Ga6Al2Se5S3 (P3m1), neutral H interstitial, 48-atom cell; HSE06+D3(BJ); computed widest gap near the Fermi level 1.308 eV; computed gap between filled and empty levels 0.000 eV
CsLi2H3O3 (P21/m); HSE06; computed widest gap near the Fermi level 5.922 eV; computed gap between filled and empty levels 5.922 eV
zinc telluride (ZnTe) (No. 181), gold dopant on a zinc site, site fraction 1/12; MS-PBEl; computed widest gap near the Fermi level 0.271 eV; computed gap between filled and empty levels 0.000 eV; vs measured: undoped ZnTe (phase not stated): band gap 2.26 eV (300 K, direct; zincblende and wurtzite not distinguished)
NaTlCdTe2 (No. 12), bismuth dopant on a cadmium site, site fraction 1/6; AM05; computed widest gap near the Fermi level 0.521 eV; computed gap between filled and empty levels 0.000 eV
ordered CdS0.5Se0.5 (No. 8), neutral lithium in an interstitial position, 32-atom simulation cell; HSE06; computed widest gap near the Fermi level 1.639 eV; computed gap between filled and empty levels 0.000 eV
SrZnB2O5 (No. 5), neutral interstitial zinc, 27-atom simulation cell; HSE06; computed widest gap near the Fermi level 4.028 eV; computed gap between filled and empty levels 4.028 eV
SrCaPb2Te4 (No. 10); AM05; computed widest gap near the Fermi level 1.472 eV; computed gap between filled and empty levels 1.472 eV
Ga3Al2B3P8 (No. 16); HSE06; computed widest gap near the Fermi level 1.583 eV; computed gap between filled and empty levels 1.583 eV
InGa5AlSb7 (No. 8); HSE06; computed widest gap near the Fermi level 0.618 eV; computed gap between filled and empty levels 0.618 eV
Y2Sc4InN7 (No. 12), neutral yttrium-on-scandium antisite defect (site 2 of 2), 42-atom simulation cell; HSEsol; computed widest gap near the Fermi level 1.422 eV; computed gap between filled and empty levels 1.422 eV
BaCuCoF6 (No. 5), neutral fluorine vacancy (site 3 of 3), 27-atom simulation cell; LC-ωPBE (remark: doubtful); computed widest gap near the Fermi level 5.199 eV
CuZn2GaTe4 (No. 121), arsenic dopant on a tellurium site, site fraction 1/20; PBEsol+D3(BJ); computed widest gap near the Fermi level 0.650 eV; computed gap between filled and empty levels 0.000 eV
β-copper gallium oxide, aluminum dopant on a gallium site, 12.5% Al substitution; HSEsol (remark: doubtful: differences from other cells or methods may come from unequal k-meshes, smearings or other settings); computed widest gap near the Fermi level 1.168 eV; computed gap between filled and empty levels 1.168 eV; vs measured: undoped CuGaO2 (Pna21): band gap 1.47 eV (powder, diffuse reflectance absorption edge)
K2Pb2AsSb (P3m1), Bi substituting for Sb, 1 in 4; PBEsol+D3(BJ); computed widest gap near the Fermi level 0.293 eV; computed gap between filled and empty levels 0.293 eV
BaCu3InS4 (No. 40); r2SCAN; computed widest gap near the Fermi level 1.152 eV; computed gap between filled and empty levels 1.152 eV; vs measured: band gap 2.02 eV (UV-vis diffuse reflectance)
NaZnSO4F (No. 15); HSE06; computed widest gap near the Fermi level 6.733 eV; computed gap between filled and empty levels 6.733 eV
Ga4Al2P3As3 (No. 6), neutral gallium-on-aluminum antisite defect (site 2 of 2), 24-atom simulation cell; PBE0@PBE; computed widest gap near the Fermi level 2.612 eV; computed gap between filled and empty levels 2.612 eV
CdI2-type tin diselenide; r2SCAN; computed widest gap near the Fermi level 0.898 eV; computed gap between filled and empty levels 0.898 eV; vs measured: band gap 1.0 eV (1T layered hexagonal (trigonal), optical absorption)
BaSi7P10 (No. 1); HSE06; computed widest gap near the Fermi level 1.411 eV; computed gap between filled and empty levels 1.411 eV
double perovskite barium indium tantalate, calcium dopant on a barium site, 25% Ca substitution; LMBJ; computed widest gap near the Fermi level 5.697 eV; computed gap between filled and empty levels 5.697 eV
Sr2TeBr2 (No. 164), neutral bromine vacancy, 30-atom simulation cell; HSE06+D3(BJ); computed widest gap near the Fermi level 2.494 eV; computed gap between filled and empty levels 0.972 eV; net spin moment of the cell 1 μB; largest spin moment on one atom 0.036 μB
Ga3AlPAs3 (No. 156), germanium dopant on a phosphorus site, site fraction 1/4; r²SCAN+D3(BJ)-ATM; computed widest gap near the Fermi level 1.121 eV; computed gap between filled and empty levels 0.000 eV
Ba4HfO6 (No. 167), tantalum dopant on a hafnium site, site fraction 1/4; HSE06; computed widest gap near the Fermi level 3.803 eV; computed gap between filled and empty levels 0.435 eV; net spin moment of the cell 1 μB; largest spin moment on one atom 0.266 μB
nickel orthosilicate (Ni2SiO4) (No. 227); DD-r²SCANH; computed widest gap near the Fermi level 4.944 eV; computed gap between filled and empty levels 4.944 eV; largest spin moment on one atom 1.747 μB; vs measured: Ni2SiO4 (Pnma): ordered moment 2.08 μB (for Ni, the larger of two sites' moments, at 2 K, by neutron diffraction, on a powder)
Ga4Al4Te3Se5 (No. 156); HSE12; computed widest gap near the Fermi level 1.512 eV; computed gap between filled and empty levels 1.512 eV
Y3In3Ga2N8 (Pm), neutral Y-on-In antisite (site 1 of 3), 32-atom cell; revPBE0; computed widest gap near the Fermi level 2.685 eV; computed gap between filled and empty levels 2.685 eV
Mo3S5Se (No. 156), neutral selenium-on-sulfur antisite defect (site 1 of 5), 36-atom simulation cell; DD-RSH-CAM; computed widest gap near the Fermi level 1.182 eV; computed gap between filled and empty levels 1.182 eV
BaSrNiMoO6 (No. 216), aluminum dopant on a nickel site, site fraction 1/4; r2SCAN; computed widest gap near the Fermi level 1.671 eV; computed gap between filled and empty levels 0.000 eV
β-B3Si, bromine dopant on a boron site (site 4 of 4), site fraction 1/48; optPBE-vdW; computed widest gap near the Fermi level 0.607 eV; computed gap between filled and empty levels 0.607 eV; vs measured: undoped B3Si (Imma): band gap 2.0 eV (diffuse reflectance)
CdTlN3O6 (R3), Se substituting for O (site 1 of 2), 8.33% Se; HSE06; computed widest gap near the Fermi level 2.516 eV; computed gap between filled and empty levels 2.516 eV
beta-nickel pyrophosphate; HSE06 (remark: not the ground state); computed widest gap near the Fermi level 4.960 eV; computed gap between filled and empty levels 4.960 eV; largest spin moment on one atom 1.787 μB
Sc3In3Ga2N8 (P2/m); N12-SX; computed widest gap near the Fermi level 2.433 eV; computed gap between filled and empty levels 2.433 eV